Calculated properties

Task: estimate the PET-OMat-S (machine-learned potential) result for rock-salt titanium carbide (remark: without LO-TO splitting).
Answer: highest Γ-point phonon frequency 466 1/cm

Experimentally, unstrained HgTe (F-43m) has a volume of 33.85 Å³/atom (diffraction).
Task: estimate the MS2 result for zinc-blende mercury telluride (ε_[110] = -0.5%, uniaxial).
Answer: V/N 34.3 Å³/atom

Task: estimate the DFT-PBEsol result for tetragonal BaPdSi2Sn [I4mm] (cell parameters taken from BaPdGeSi2).
Answer: basal-plane resistivity due to electron-phonon scattering at room temperature 14.39 micro-ohm cm, phonon contribution to the c-axis resistivity at room temperature 29.54 micro-ohm cm, electron-phonon coupling constant λ 0.399 and electron mean free path at room temperature 9.453 nm

Task: estimate the optB88-vdW result for tetragonal MgScZr [P4/nmm].
Answer: electronic density of states near the Fermi level (within about 0.2 eV) 0.905 states/eV per atom

Q: What does DFT-HSE06 give for trigonal AuRhSn2 [P-3m1] (remark: doubtful)?
A: The Fermi velocity averaged over the Fermi surface is 10.63 10⁵ m/s.

Task: estimate the PET-OMAD-S (machine-learned potential) result for tetragonal InZn5 [P4/mmm].
Answer: elastic stiffness constant C11 75.26 GPa, elastic stiffness constant C12 85.88 GPa, elastic stiffness constant C13 56.75 GPa, elastic stiffness constant C33 94.03 GPa and elastic stiffness constant C44 -13.20 GPa

Task: estimate the DFT-PBEsol result for orthorhombic NiSiZr [Pnma].
Answer: elastic-constant Debye temperature TD 536.3 K

Task: estimate the DFT-PBEsol result for orthorhombic Ni3S [Cmcm] (under biaxial strain of +4.5% in the (001) plane) (remark: without LO-TO splitting).
Answer: highest Γ-point phonon frequency 420 1/cm

Q: What does SevenNet-l3i5 (machine-learned potential) give for monoclinic C2Si2Ta3V [Pm]?
A: The formation enthalpy is -0.54 eV per atom.

Task: estimate the DFT-r2SCAN result for CdSnS2 [R-3m].
Answer: mass per unit volume 5.476 g cm⁻³, avg. NN distance rNN 2.803 Å, lattice parameter along the a axis 3.989 Å, lattice constant c 38.99 Å and average distance from the Cd site to its 6 nearest neighbors 2.759 Å

Q: What does HISS give for orthorhombic CuSr2 [Pnnm] (remark: without LO-TO splitting)?
A: The highest Γ-point phonon frequency is 128 1/cm.

Task: estimate the r²SCAN+rVV10 result for rhombohedral S2Sb2SnTe2 [R3m] (ε_[1-100] = +1.6%, uniaxial).
Answer: minimum optical phonon frequency ω_min at the Γ point (imaginary modes negative) 20.97 1/cm

Task: estimate the PET-MAD-S 1.6 (machine-learned potential) result for In2GaTe3 [P-3m1] (+2% biaxial strain in the (0001) plane).
Answer: strain energy per atom 3.976 meV per atom and mean in-plane stress (negative in compression) 1.098 GPa

Task: estimate the DFT (LDA) result for orthorhombic Fe3Ni2Ta [Fmm2].
Answer: electronic density of states near the Fermi level (within about 0.2 eV) 0.951 states/eV per atom, spin polarization P close to the Fermi level -50.32 % and highest spin magnetic moment among all atomic sites 2.414 Bohr magnetons

Q: What does N12 give for tetragonal HfMgZn [P4/nmm]?
A: The electronic density of states near the Fermi level (within about 0.2 eV) is 0.589 states/eV per atom, the Voigt–Reuss–Hill shear modulus is 41.91 GPa, the Young's modulus (Voigt–Reuss–Hill average) is 106.0 GPa, the elastic stiffness constant C11 is 117.8 GPa, the elastic stiffness constant C12 is 37.15 GPa and the elastic stiffness constant C13 is 67.56 GPa.

Q: What does DFT-HSE06 give for tetragonal CuScTe2 [P-421m]?
A: The computed electronic band gap is 1.00 eV.